DFT results

Q: What does PBEsol give for NbSn (P2$_1$3, cubic)?
A: The V/N is 19.7 Å³ per atom.

Task: estimate the LDA result for PtCu (P4/nmm).
Answer: V/N 12.8 Å³ per atom

Task: estimate the r²SCAN result for MoN2 (Fd-3m).
Answer: V/N 25.4 Å³ per atom

Q: What does r²SCAN+SOC give for BaCuLiSi (R3m, rhombohedral)?
A: The V/N is 22.2 Å³ per atom.

Task: estimate the MS-PBEl result for GeLiOsV (F$\bar{4}$3m, cubic).
Answer: V/N 13.0 Å³ per atom

Task: estimate the r²SCAN result for GeSi$_9$Sn$_2$ (P3m1, trigonal) (+1.2% uniaxial strain along [0001]).
Answer: V/N 22.7 Å³ per atom

Task: estimate the r²SCAN result for vanadium pentoxide (P$\bar{1}$, triclinic) (at 3 GPa).
Answer: V/N 12.0 Å³ per atom
In the lab, V2O5 (Pmmn) at ambient pressure shows a volume of 12.65 Å³/atom (diffraction).

Q: What does PBEsol give for AlRhRuTi (P4mm, tetragonal)?
A: The V/N is 13.7 Å³ per atom.

Task: estimate the r²SCAN result for Pt3Ga (R-3m).
Answer: V/N 14.9 Å³ per atom
Experimentally, Pt3Ga (P4/mbm) has a volume of 14.76 Å³/atom (diffraction).

Q: What does PET-OMAD-S (machine-learned potential) give for InAl5N4As2 (R3) (+2.4% biaxial strain in the (0001) plane)?
A: The V/N is 16.3 Å³ per atom.

Task: estimate the HSE06 result for CaMg$_3$N$_4$Rh$_4$ (I4/mmm, tetragonal).
Answer: V/N 13.2 Å³ per atom

Task: estimate the BEEF-vdW result for RuTi (R$\bar{3}$m, rhombohedral).
Answer: V/N 14.7 Å³ per atom
In experiments on RuTi (Pm-3m), the volume is 14.42 Å³/atom (diffraction).

Q: What does TM give for PtSiTi (Pnma, orthorhombic)?
A: The V/N is 14.6 Å³ per atom.

Q: What does PBEsol give for CaO (P63/mmc) (+1.5% biaxial strain in the (0001) plane)?
A: The V/N is 13.9 Å³ per atom.
Measurements on unstrained CaO (Fm-3m) find a volume of 13.97 Å³/atom (293 K, diffraction).

Task: estimate the optB88-vdW result for AgAuInPd (Pmmm, orthorhombic).
Answer: V/N 17.9 Å³ per atom

Task: estimate the HSE12s result for AlN$_7$Sc$_6$ (Immm, orthorhombic) (-0.8% biaxial strain in the (001) plane).
Answer: V/N 10.7 Å³ per atom